First-principles data

We ran HSE06+D3 on Te2Se in No. 186 (+3% [1-100] uniaxial strain) and found that its calculated Eg is 0.6 eV. We ran DFT-PBEsol on the lutetium scandium silver selenide Lu2Sc3AgSe8 in No. 160 and found that its elastic Debye temperature θD is 184.6 K. We ran hybrid DFT (HSE06) on Zr2HfN in P63/mmc (on the lattice of Zr2TiN) and found that its D(E) averaged from about 0.2 eV below to about 0.2 eV above EF is 0.573 states/eV per atom. We ran DFT (r2SCAN) on CsHgBiBr3Cl3 in No. 1 and found that its electron effective mass is 1.09 mₑ. We ran DSH on BaSrMo2O8 in Pm (-0.8% biaxial strain in the (100) plane) and found that its calculated direct band gap is 7.654 eV. Experiment gives BaSrMo2O8 (alloy, I41/a) a band gap of 4.71 eV (nanostructure, UV-visible absorption). When Sr4CdHgAs4 in Cm (+1% biaxial strain in the (001) plane) is calculated with DFT (r2SCAN) (remark: without LO-TO splitting), the top zone-centre optical mode is 172 cm-1. We ran r²SCAN+rVV10 on the tin bismuth niobium oxide Sn2BiNbO6 in No. 146 (remark: without LO-TO splitting) and found that its top zone-centre optical mode is 716 cm-1. We ran PET-OMat-S (machine-learned potential) on KRb3Sr4Bi3As in I4mm and found that its volume per atom is 47 Å3/atom.